Simulation summary

tetragonal BeCdGe2As4 (space group I-4, tetragonal) by r²SCAN => aa component of the lattice thermal conductivity tensor at room temperature (BTE with r2SCAN force constants) 15.25 W/(m·K), phonon thermal conductivity along b at room temperature from r²SCAN Boltzmann transport calculations 15.25 W/(m·K), lattice thermal conductivity κ_L in the c direction at room temperature from the phonon BTE with the r2SCAN functional 12.08 W/(m·K), r2SCAN BTE mean free path Λ_50 at 50% thermal conductivity accumulation at room temperature 282.6 nm, directionally averaged lattice thermal conductivity κ_l at room temperature for a monoisotopic composition (Peierls–Boltzmann equation, r2SCAN) 14.74 W/(m·K), Γ_4ph/Γ_total of heat-carrying phonons at room temperature (r2SCAN, BTE) 9.8 %
trigonal BaSiTeO6 (space group P312, trigonal) by r²SCAN => aa component of the lattice thermal conductivity tensor at room temperature (BTE with r2SCAN force constants) 10.54 W/(m·K), phonon thermal conductivity along b at room temperature from r²SCAN Boltzmann transport calculations 10.54 W/(m·K), lattice thermal conductivity κ_L in the c direction at room temperature from the phonon BTE with the r2SCAN functional 4.97 W/(m·K), r2SCAN BTE mean free path Λ_50 at 50% thermal conductivity accumulation at room temperature 27.9 nm, directionally averaged lattice thermal conductivity κ_l at room temperature for a monoisotopic composition (Peierls–Boltzmann equation, r2SCAN) 8.79 W/(m·K), Γ_4ph/Γ_total of heat-carrying phonons at room temperature (r2SCAN, BTE) 5.5 %
rhombohedral CdInPSe (space group R3m, rhombohedral) by r2SCAN+rVV10 => aa component of the lattice thermal conductivity tensor at room temperature (BTE with r2SCAN force constants) 10.16 W/(m·K), phonon thermal conductivity along b at room temperature from r²SCAN Boltzmann transport calculations 10.16 W/(m·K), lattice thermal conductivity κ_L in the c direction at room temperature from the phonon BTE with the r2SCAN functional 8.70 W/(m·K), r2SCAN BTE mean free path Λ_50 at 50% thermal conductivity accumulation at room temperature 130.9 nm, directionally averaged lattice thermal conductivity κ_l at room temperature for a monoisotopic composition (Peierls–Boltzmann equation, r2SCAN) 9.83 W/(m·K), Γ_4ph/Γ_total of heat-carrying phonons at room temperature (r2SCAN, BTE) 22.9 %
tetragonal Be2GeSiAs4 (space group I-4, tetragonal) by r²SCAN => aa component of the lattice thermal conductivity tensor at room temperature (BTE with r2SCAN force constants) 59.16 W/(m·K), phonon thermal conductivity along b at room temperature from r²SCAN Boltzmann transport calculations 59.16 W/(m·K), lattice thermal conductivity κ_L in the c direction at room temperature from the phonon BTE with the r2SCAN functional 56.18 W/(m·K), r2SCAN BTE mean free path Λ_50 at 50% thermal conductivity accumulation at room temperature 411.3 nm, directionally averaged lattice thermal conductivity κ_l at room temperature for a monoisotopic composition (Peierls–Boltzmann equation, r2SCAN) 61.31 W/(m·K), Γ_4ph/Γ_total of heat-carrying phonons at room temperature (r2SCAN, BTE) 6.0 %
tetragonal AgAl5Te8 (space group P-42m, tetragonal) by r2SCAN+rVV10 => aa component of the lattice thermal conductivity tensor at room temperature (BTE with r2SCAN force constants) 3.52 W/(m·K), phonon thermal conductivity along b at room temperature from r²SCAN Boltzmann transport calculations 3.52 W/(m·K), lattice thermal conductivity κ_L in the c direction at room temperature from the phonon BTE with the r2SCAN functional 1.10 W/(m·K), r2SCAN BTE mean free path Λ_50 at 50% thermal conductivity accumulation at room temperature 31.1 nm, directionally averaged lattice thermal conductivity κ_l at room temperature for a monoisotopic composition (Peierls–Boltzmann equation, r2SCAN) 2.76 W/(m·K), Γ_4ph/Γ_total of heat-carrying phonons at room temperature (r2SCAN, BTE) 14.2 %
CaO by r²SCAN => aa component of the lattice thermal conductivity tensor at room temperature (BTE with r2SCAN force constants) 28.29 W/(m·K), phonon thermal conductivity along b at room temperature from r²SCAN Boltzmann transport calculations 28.29 W/(m·K), lattice thermal conductivity κ_L in the c direction at room temperature from the phonon BTE with the r2SCAN functional 28.29 W/(m·K), r2SCAN BTE mean free path Λ_50 at 50% thermal conductivity accumulation at room temperature 33.5 nm, directionally averaged lattice thermal conductivity κ_l at room temperature for a monoisotopic composition (Peierls–Boltzmann equation, r2SCAN) 29.50 W/(m·K), Γ_4ph/Γ_total of heat-carrying phonons at room temperature (r2SCAN, BTE) 10.0 %; vs lab value: thermal conductivity = 14 W/(m K) (ceramic, pore-free), thermal conductivity = 30 W/(m K) (300 K)
monoclinic Cu2ZnGeSeS3 (space group Cm, monoclinic) by r²SCAN => aa component of the lattice thermal conductivity tensor at room temperature (BTE with r2SCAN force constants) 8.32 W/(m·K), phonon thermal conductivity along b at room temperature from r²SCAN Boltzmann transport calculations 6.93 W/(m·K), lattice thermal conductivity κ_L in the c direction at room temperature from the phonon BTE with the r2SCAN functional 7.67 W/(m·K), r2SCAN BTE mean free path Λ_50 at 50% thermal conductivity accumulation at room temperature 196.4 nm, directionally averaged lattice thermal conductivity κ_l at room temperature for a monoisotopic composition (Peierls–Boltzmann equation, r2SCAN) 7.51 W/(m·K), Γ_4ph/Γ_total of heat-carrying phonons at room temperature (r2SCAN, BTE) 12.8 %
ilmenite-type LiNbO3 (space group R-3) by r²SCAN => aa component of the lattice thermal conductivity tensor at room temperature (BTE with r2SCAN force constants) 3.18 W/(m·K), phonon thermal conductivity along b at room temperature from r²SCAN Boltzmann transport calculations 3.18 W/(m·K), lattice thermal conductivity κ_L in the c direction at room temperature from the phonon BTE with the r2SCAN functional 2.31 W/(m·K), r2SCAN BTE mean free path Λ_50 at 50% thermal conductivity accumulation at room temperature 9.0 nm, directionally averaged lattice thermal conductivity κ_l at room temperature for a monoisotopic composition (Peierls–Boltzmann equation, r2SCAN) 2.90 W/(m·K), Γ_4ph/Γ_total of heat-carrying phonons at room temperature (r2SCAN, BTE) 16.3 %; vs lab value: LiNbO3 (R3c): thermal conductivity = 4.5 W/(m K) (single crystal, in the basal plane, 300 K), thermal conductivity = 4.4 W/(m K) (single crystal, along c, 300 K)